compound, space group, case, theory, remark, result, experiment
triclinic As1 Cu1 O4 Pb1, P-1, "neutral O_i center, 28-atom cell", GW (G0W0@r²SCAN), doubtful, calculated maximum gap around the Fermi energy 2.243 eV, -
SrRu2O6, P-31m, "In substituting for Ru, 16.7% In", HSE06 hybrid DFT, -, calculated maximum gap around the Fermi energy 0.876 eV; calculated energy gap between occupied and unoccupied states 0.000 eV; total spin magnetic moment of the cell 1 Bohr magnetons; largest atomic spin magnetic moment 1.969 Bohr magnetons, "undoped SrRu2O6 (P-31m): band gap 0.4 eV (single crystal, 10 K, Ru L3 RIXS)"
rhombohedral Cd7 Se5 Te2, R3m, "Hg_Cd center (site 7 of 7), 1 in 21", r²SCAN+D3(BJ)-ATM, -, calculated maximum gap around the Fermi energy 0.462 eV; calculated energy gap between occupied and unoccupied states 0.462 eV, -
Co3Se4O10Cl2, C2/m, -, HISS, -, calculated maximum gap around the Fermi energy 5.261 eV; calculated energy gap between occupied and unoccupied states 5.261 eV; largest atomic spin magnetic moment 2.719 Bohr magnetons, -
rhombohedral Ga1 N5 Sc2 Y2, R-3m, "In_Sc center, 1 in 6", HSE06 hybrid DFT, -, calculated maximum gap around the Fermi energy 1.536 eV; calculated energy gap between occupied and unoccupied states 1.536 eV, -
monoclinic In2 N7 Sc4 Y1, C2/m, "Pb_Sc center (site 2 of 2), 1 in 8", DD-r²SCANH, -, calculated maximum gap around the Fermi energy 1.015 eV; calculated energy gap between occupied and unoccupied states 0.720 eV; total spin magnetic moment of the cell 1 Bohr magnetons; largest atomic spin magnetic moment 0.199 Bohr magnetons, -
Pt1 Se2, -, "Cl_Se center in a sheet, 12.5% Cl", TPSS, -, calculated maximum gap around the Fermi energy 0.947 eV; calculated energy gap between occupied and unoccupied states 0.000 eV, -
orthorhombic Ga1 In2 N3, C2221, "neutral V_N center (next to 2 Ga and 2 In), 24-atom cell", HSE06 hybrid DFT, -, calculated maximum gap around the Fermi energy 1.509 eV; calculated energy gap between occupied and unoccupied states 0.000 eV, -
tetragonal Cl1 H1 Li2 O1, P4mm, "neutral V_Cl center, 40-atom cell", B3PW91, -, calculated maximum gap around the Fermi energy 4.265 eV; calculated energy gap between occupied and unoccupied states 1.883 eV; total spin magnetic moment of the cell 1 Bohr magnetons; largest atomic spin magnetic moment 0.013 Bohr magnetons, -
GdNiSb, F-43m, "Zr substituting for Gd, 1 in 8", HSE06 hybrid DFT, -, calculated maximum gap around the Fermi energy 0.258 eV; calculated energy gap between occupied and unoccupied states 0.000 eV; largest atomic spin magnetic moment 6.920 Bohr magnetons, -
monoclinic Ba1 Br2 H4 O2, C2/c, "N_O center, 1 in 16", DSH, -, calculated maximum gap around the Fermi energy 5.358 eV; calculated energy gap between occupied and unoccupied states 5.358 eV; total spin magnetic moment of the cell 1 Bohr magnetons, -
delafossite CuGaO2, R-3m, "Mo substituting for Ga, 14.3% Mo", DFT (PBEsol), doubtful, calculated maximum gap around the Fermi energy 0.511 eV, "undoped CuGaO2 (R-3m): band gap 2.55 eV (powder, optical absorption)"